DFT results

Calculations on GeMo3Si5 (space group I4mm) with r2SCAN meta-GGA yield an atomic volume of 14 Å^3/atom.
With SevenNet-l3i5 (machine-learned potential), we obtain for ordered LaTa0.5Nb0.5O4 (space group C2) (biaxial ε∥ = +1.6%, (100) plane) an atomic volume of 14 Å^3/atom.
With WC, we obtain for Br3ClGeTl2 (space group Immm) an atomic volume of 32 Å^3/atom.
Calculations on CuIn2BiSe2 (space group I-4m2) with DFT (PBEsol) yield a lowest zone-centre optic mode frequency (negative when imaginary) of 17.84 cm⁻¹.
With PET-OMat-S (machine-learned potential), we obtain for BeMgSe2 (space group I-42d) a bulk modulus B0 of 57 GPa.
Calculations on Cu2MoCl6 (space group R-3) (+1.5% biaxial strain in the (0001) plane) with r²SCAN+D3(BJ) yield a unit-cell edge length a of 6.296 Å, a lattice constant c of 17.27 Å, a density of 3.661 g/cm^3, a mean nearest-neighbor separation of 2.240 Å, a distance from chlorine to the closest atom in its first coordination shell of 2.219 Å and a maximum first-shell Cl–neighbour separation r_max of 2.414 Å.
Calculations on Ba2CaO6Se (space group Fm-3m) with DFT (PBEsol) yield a unit-cell edge length a of 8.167 Å, a density of 5.971 g/cm^3 and a mean nearest-neighbor separation of 2.081 Å.
With SCAN, we obtain for TaGe2 (space group Pnma) an electronic density of states near the Fermi level (within about 0.4 eV) of 0.450 states/eV per atom.
Calculations on Cd3HgSe5Sn (space group R3m) with r2SCAN meta-GGA yield a density of 7.285 g/cm^3, a mean nearest-neighbor separation of 2.849 Å, a unit-cell edge length a of 4.077 Å, a lattice constant c of 49.93 Å and an average distance from the Hg site to its 6 nearest neighbors of 2.911 Å.
With SOGGA, we obtain for BaLiPt (space group P4/nmm) an elastic stiffness c44 of 23.75 GPa, a Poisson's ratio (Voigt–Reuss–Hill average) of 0.301, a longitudinal sound speed in the polycrystalline material of 2.854 km/s, a shear sound speed (polycrystalline) of 1.522 km/s and an elastic Debye temperature θD of 177.8 K.
With PBEsol+U, we obtain for neptunium triiodide (NpI3) (space group P63/m) (remark: not the ground state) an average electron effective mass of 0.72 m0.
Calculations on Tl4MnSnF12 (space group R-3m) (at 6 GPa) with HSE06 hybrid DFT yield a largest local magnetic moment (spin contribution) of 2.845 μB.
Calculations on Sc2Sb4O8BrCl (space group I4/mmm) with AM05 yield an atomic volume of 15 Å^3/atom.
Calculations on La2Ru2GaSi (space group P4mm) with DFT (PBEsol) yield an enthalpy of formation of -0.6 eV atom⁻¹.
Calculations on Mg2AsN3 (space group Cmc21) (+3.38% shear strain between [100] and [001]) with AM05 yield a calculated minimum direct band gap of 2.898 eV.
Experiment gives unstrained Si (Fd-3m) an electron mass of 0.26 mₑ (a conductivity mass). With r2SCAN meta-GGA, we obtain for 2H-silicon (strained +1.5% in shear between [0001] and [1-100]) (remark: doubtful) an average electron effective mass of 0.27 m0.